CdHgSTe (R3m), (11-20) surface, 8.7 Å film by PBE+D3 => IP 5.33 eV
tetragonal perovskite SrHfO3, (100) surface, 8.7 Å film by GGA-PBE => IP 5.89 eV
LaYSc2O6 (Cm), (010) surface, 6.9 Å film by DFT-LDA => IP 4.77 eV
Bi2Sb4Te9 (C2/m), sheet, 1 layer by DFT-LDA => IP 5.05 eV
CsI3 (Pnma), (010) surface, 10.2 Å film by r2SCAN+rVV10 => IP 5.82 eV
NaYF4 (R-3m), (11-20) surface, 3.9 Å film by PBE0@PBE => IP 10.51 eV
rock-salt KF, (110) surface, 7.5 Å film by HSE06@PBE => IP 7.43 eV; vs experimental value: KF (Fm-3m): ionisation energy = 10.44 eV (photoelectric threshold)
WMoS2Te2 (Cm), sheet, 2 layers by HSE06@PBE => IP 5.15 eV
NaCl-type SnSe, (001) surface, 15.0 Å film by GGA-PBE => IP 3.85 eV; vs experimental value: SnSe (orthorhombic (GeS-type, Pnma)): ionisation energy = 4.92 eV ((100) face, XPS secondary cut-off)
rock-salt NaCl (Fm-3m), (110) surface, 15.8 Å film by revPBE => IP 6.15 eV; vs experimental value: NaCl (Fm-3m): ionisation energy = 8.54 eV (photoelectric threshold)
MoWSe4 (C2/m), sheet, 2 layers by rev-vdW-DF2 => IP 5.03 eV
MgGeN2 (P3m1), (11-20) surface, 9.6 Å film by GGA-PBEsol => IP 4.84 eV